Q: What does PET-OMAD-S (machine-learned potential) give for ZrSi2C3 (space group Imm2) (+1.5% uniaxial strain along [010]) (remark: without LO-TO splitting)?
A: The highest zone-center phonon frequency is 769 cm-1.

Experiment gives CdCO3 (R-3c) a highest zone-centre phonon of 1393 cm⁻¹ (powder, Raman at ambient conditions).
Q: What does r²SCAN give for otavite (cadmium(II) carbonate) (space group R-3c) (remark: without LO-TO splitting)?
A: The highest zone-center phonon frequency is 1405 cm-1.

Task: estimate the r²SCAN result for MgZn2Se2Te (space group Cm) (remark: without LO-TO splitting).
Answer: highest zone-center phonon frequency 290 cm-1

Q: What does r²SCAN+D3(BJ)-ATM give for Ba2BiNbO6 (space group R-3) (remark: without LO-TO splitting)?
A: The highest zone-center phonon frequency is 758 cm-1.

Task: estimate the r²SCAN+rVV10 result for W4S5Se3 (space group Pm) (remark: without LO-TO splitting).
Answer: highest zone-center phonon frequency 441 cm-1

Q: What does r²SCAN give for Rh4As4Se3S (space group Cm) (remark: without LO-TO splitting)?
A: The highest zone-center phonon frequency is 330 cm-1.

Q: What does PBEsol give for Mg2LaPd2 (space group I4/mmm) (remark: without LO-TO splitting)?
A: The highest zone-center phonon frequency is 316 cm-1.

Task: estimate the PET-MAD-S 1.6 (machine-learned potential) result for Al7P2As3Sb2 (space group R3m) (remark: without LO-TO splitting).
Answer: highest zone-center phonon frequency 445 cm-1

Q: What does HSE06 give for Hf2Sn (space group P6_3/mmc) (remark: without LO-TO splitting)?
A: The highest zone-center phonon frequency is 183 cm-1.

Task: estimate the PET-OMat-S (machine-learned potential) result for GaGeP (space group P3m1) (remark: without LO-TO splitting).
Answer: highest zone-center phonon frequency 354 cm-1

Q: What does PET-OMat-S (machine-learned potential) give for Co3PdSi4 (space group R3) (remark: without LO-TO splitting)?
A: The highest zone-center phonon frequency is 394 cm-1.

Q: What does PBEsol give for Ti3Ru (space group Cmcm) (remark: without LO-TO splitting)?
A: The highest zone-center phonon frequency is 308 cm-1.

Task: estimate the MACE-MPA-0 (machine-learned potential) result for MoRuNi2 (space group I-4m2) (remark: without LO-TO splitting).
Answer: highest zone-center phonon frequency 203 cm-1

Q: What does HSE06 give for B2 CoFe (space group Pm-3m) (-3% biaxial strain in the (111) plane, other dimensions held) (remark: without LO-TO splitting)?
A: The highest zone-center phonon frequency is 316 cm-1.

Task: estimate the r²SCAN+D3(BJ) result for V2S (space group P4/nmm) (remark: without LO-TO splitting).
Answer: highest zone-center phonon frequency 398 cm-1

In the lab, GaSb (F-43m) shows a highest zone-centre phonon of 226 cm⁻¹ (by Raman scattering, on a bulk sample).
Q: What does r²SCAN give for cubic gallium(III) antimonide (+1.6% biaxial strain in the (111) plane) (remark: without LO-TO splitting)?
A: The highest zone-center phonon frequency is 220 cm-1.